Simulation summary

crystal; symmetry; case; functional; remark; result; experiment
Tl4CdZn5Te8; C2; -; HSE06; -; computed direct band gap 1.93 eV; -
BePd2S3; I-4m2; -; HSE06; -; computed band gap 1.76 eV; -
RuTeSe; P213; gap: own, wavelength: 365, period: 100, width: 30, height: 150; Meep, on r2SCAN+rVV10; -; "extinction ratio of the wire-grid polariser at a wavelength of 365 nm 54.7 dB; pass-axis transmittance of the wire grid at 365 nm 58 %"; -
Mn3VS4; Pm-3m; -; r2SCAN+rVV10; -; "shear elastic modulus 53 GPa; Young modulus 133 GPa"; -
CsTl3Sn4S6; P21; -; r²SCAN; -; "volumetric mass density 5.43 g/cm³; energy relative to the most stable decomposition products 13 meV/atom; cohesive energy 3.29 eV per atom"; -
K3InP2; Ibam; -; r2SCAN+rVV10; -; "volumetric mass density 2.64 g/cm³; energy relative to the most stable decomposition products -21 meV/atom; cohesive energy 2.61 eV per atom"; density 2.58 g/cm³ (orthorhombic, X-ray density)
KB3S5; P1; gap: G0W0, wavelength: 589, thickness: 500; r2SCAN+rVV10 with independent particles and G0W0's gap, at 589 nm; -; "n at 589 nm (for ħω < direct Eg) 2.09; birefringence at 589 nm (if below the direct band gap) 0.314"; -
MgGa5N6; P31m; -; r2SCAN, from the Fermi surface; -; mean plasma energy ħω_p 2.21 eV; -
YGaC; C2/m; NM calculation; vdW-DF-cx; -; volume 15.7 Å³ per atom; -
CuSbTeSe; Pnma; -; HSE06+D3; -; volume 24.8 Å³ per atom; -
Sc2TeS; P63/mmc; -; r2SCAN, from the optical spectrum; -; conduction-electron plasma energy 2.16 eV; -
LiY2Mg2AlB12; Pnma; -; r²SCAN; -; "lowest Drude plasma frequency in any crystal direction 1.43 eV; intraband plasma frequency maximised over crystal directions 4.80 eV; a-axis plasma frequency 1.43 eV; ħω_p,b 1.62 eV; unscreened plasma frequency along c 4.80 eV; r.m.s. velocity on the Fermi surface 5.54 10⁵ m/s"; -
Cu3SeS2; R-3m; -; r²SCAN; -; "transport spin polarisation Pt (negative for minority spin) 0.00 %; lowest Drude plasma frequency in any crystal direction 2.60 eV; intraband plasma frequency maximised over crystal directions 4.52 eV; resistivity–MFP product 13.6 10⁻¹⁶ Ω m²; minimum ρλ over the transport axes 10.7 10⁻¹⁶ Ω m²; resistivity × electron MFP, worst axis 28.7 10⁻¹⁶ Ω m²"; -
NaBi3S5; C2/c; -; r2SCAN+rVV10; -; E_f -0.62 eV per atom; -
Ba2V2O5; P4/mmm; -; r²SCAN; -; "variation of reflectance R with polarisation at 633 nm 6 points; imaginary part of the interband dielectric function averaged over 800–2500 nm 7.6; mean absorption cross section per unit volume of a small sphere in water at wavelengths from 700 to 1350 nm 21.9 μm² per μm³; mean absorption cross section per unit volume of a small sphere in water at wavelengths from 400 to 700 nm 13.2 μm² per μm³"; -
Ag3Al5Se9; P21/c; -; r2SCAN+rVV10; -; "shear elastic modulus 18 GPa; Young modulus 47 GPa"; -
NaLiGa2Te4; I-4; -; r2SCAN+rVV10; -; E_f -0.68 eV per atom; -
MnFeCoSi; P42/mmc; -; r²SCAN; -; "largest atomic magnetic moment 2.85 Bohr magnetons; magnetization 1.08 T; abs(P(EF)) 99 %; energetic preference for ferromagnetism over the lowest-lying alternative ordering 65 meV per magnetic atom"; "MnFeCoSi (F-43m): ordered moment 2.22 μB (polycrystal, for Mn, 295 K, XMCD sum rules); MnFeCoSi (F-43m): saturation moment per atom 0.8825 μB (single crystal, 50 K, magnetometry)"
GaGeAsSe; R3m; -; r2SCAN+rVV10; -; volume 24.8 Å³ per atom; -
Fe4Co3Ni; Im-3m; -; r²SCAN; -; "volumetric mass density 8.38 g/cm³; energy relative to the most stable decomposition products 43 meV/atom; cohesive energy 4.83 eV per atom; N(EF) 0.77 per eV per atom"; -
ZnAs2; P41212; temperature: 600, bands: hse06, carriers: electrons, doping: 19; strained cells' levels (r2SCAN, without spin-orbit coupling); -; electron deformation potential 1.9 eV; -
BaSn2O5; Pbam; wavelength: 266, thickness: 1000, diameter: 30, bias: 2, gap: HSE06, bands: semilocal, hole mobility: 0.75; AMSET (on r2SCAN's bands); with an input set by hand; electron drift mobility in the photodiode 130.3 cm2/V·s; -
Hf2Sb3; P4/nmm; -; r2SCAN+rVV10; -; volume 23.6 Å³ per atom; -
Cu2HgZn2Si2Te8; P-4; temperature: 600, bands: hse06, carriers: holes, doping: 19; strained cells' levels (r2SCAN, without spin-orbit coupling); -; deformation potential constant for holes 1.5 eV; -
Ag2ZnSiTe4; I-42m; -; r2SCAN+rVV10; -; "shear elastic modulus 16 GPa; Young modulus 43 GPa"; -
TcPt2(01-11) slab; P-3m1; -; r2SCAN+rVV10; -; electron work function 5.40 eV; -
PtBe4Al; R-3m; -; r²SCAN; -; E_f -0.42 eV per atom; -
Ta7Rh6B8; P6/m; -; r²SCAN; -; "volumetric mass density 13.32 g/cm³; energy relative to the most stable decomposition products 31 meV/atom; cohesive energy 7.24 eV per atom; N(EF) 0.39 per eV per atom"; -
Li4IrN2; P63/mmc; -; isotropic Eliashberg theory in r2SCAN; -; isotropic Eliashberg Tc (r2SCAN) 0.0 K; -
CaLaTiWO6; Pc; -; r2SCAN+U; -; magnetic moment per atom 0.00 μB/atom; -
LuAlTeO6; P312; -; r²SCAN; -; bulk modulus 174 GPa; -
wurtzite-stannite Cu2CdGeS4; -; -; r²SCAN; -; E_f -0.52 eV per atom; -